Calculated properties

formula	space group	system	theory	remark	result	observed
Ni6Ga8Al	R-3	(10-11) surface, 11.1 Å film	HISS	-	electronic DOS in a window of about ±0.2 eV centered on the Fermi energy 0.305 states/eV per atom	-
CrAl4	I4/m	(110) slab, thickness t = 9.1 Å	DFT (LDA)	-	electronic DOS in a window of about ±0.2 eV centered on the Fermi energy 0.707 states/eV per atom; spin polarisation in the vicinity of the Fermi level 2.66 %; highest spin moment of any atom 0.446 μB	-
Ta3W	-	(110) film, thickness: approx. 9 Å	DFT (LDA)	-	electronic DOS in a window of about ±0.2 eV centered on the Fermi energy 0.991 states/eV per atom	-
Ti2CAs	R-3m	(11-20) surface, 9.5 Å film	DFT-HSE06	doubtful: it includes the strain energy of another functional's geometry	specific surface energy 1.95 J m⁻²	-
double perovskite La2NiPtO6	-	neutral vacant O site (Va_{O}) (site 3 of 3), 40-atom simulation cell	DFT-PBEsol	-	calculated energy gap between occupied and unoccupied states 0.116 eV	-
ordered GeS0.5Se0.5	Pmc2_1	sheet, 2L	DFT (LDA)	doubtful	E_vac − E_VBM 4.72 eV	GeS0.5Se0.5 (alloy, Pnma): ionisation energy 5.6 eV (XPS)
TaMo3Se7Te	P3m1	Br substituting for Te (Br_{Te}), 1 out of 4	rVV10	doubtful: the cells may differ in a second way, such as a distortion that only some of them made, so their differences needn't come from the stated change	energy of substitution -0.27 eV	-
MgSc2Au4In	R-3m	-	PET-OMAD-S (machine-learned potential)	-	V/N 18.3 Å³ per atom	-
Ti4Fe2As3	Amm2	(010) slab, thickness t = 5.5 Å	DFT-PBEsol	-	workfunction 4.03 eV	-
beta-PbO2	-	Mg substituting for Pb (Mg_{Pb}), 1 out of 8	r2SCAN+rVV10	-	energy of substitution 0.03 eV	-
Mg2Sc2Co	I4/mmm	(110) surface, 8.8 Å film	DFT (LDA)	doubtful	electronic DOS in a window of about ±0.2 eV centered on the Fermi energy 0.732 states/eV per atom	-
La2Ru2Al	Immm	(100) surface, 4.0 Å film	rev-vdW-DF2	-	electronic DOS in a window of about ±0.2 eV centered on the Fermi energy 0.881 states/eV per atom	-